## trigonal Ge<sub>2</sub>As<sub>2</sub>Te<sub>5</sub> in #156
LDA results
average DOS within approximately ±0.4 eV of the Fermi level: 0.302 states/eV per atom

## 4H-silicon carbide in #186, (0001) plane strained biaxially by -3.6%, remaining dimensions unchanged
GW (G₀W₀@PBE) results
calculated direct band gap: 4.209 eV
experiment: unstrained SiC (cubic, F-43m): smallest direct gap 6.0 eV (300 K)

## trigonal NiAuSn<sub>2</sub> in #164
PBE results
density ρ: 10.12 g/cm^3
average nearest-neighbor distance: 2.667 Å
lattice parameter a: 4.173 Å
lattice constant c: 5.366 Å
average of the 8 shortest interatomic distances from the Ni site: 2.667 Å
experiment: a = 4.124, c = 5.292 Å (single crystal, X-ray diffraction)

## orthorhombic BaHfSn<sub>2</sub>O<sub>7</sub> in #74
r²SCAN results
hole effective mass m<sub>h</sub>* harmonically averaged over directions: 0.993 m0

## zinc-blende InP in F-43m
PBE results
calculated direct band gap: 0.474 eV
experiment: band gap 1.34 eV (zinc blende, 300 K)

## TiO2-II in Pbcn, -0.5% uniaxial strain along [001]
PBEsol results
remark: without LO-TO splitting
highest phonon wavenumber at q = 0 (without LO–TO splitting): 807 1/cm
experiment: unstrained TiO2 (rutile, P42/mnm): highest zone-centre phonon 826 cm⁻¹ (single crystal, B2g mode)

## rhombohedral VFeO<sub>3</sub> in #146
PBE results
density ρ: 5.062 g/cm^3
average nearest-neighbor distance: 1.958 Å
lattice parameter a: 5.045 Å
lattice constant c: 13.82 Å
average of the 6 shortest interatomic distances from the V site: 1.991 Å

## cubic diamond (carbon), under 1.5 GPa
LDA results
compression modulus: 475 GPa
experiment: C (diamond, Fd-3m) at ambient pressure: bulk modulus 435 GPa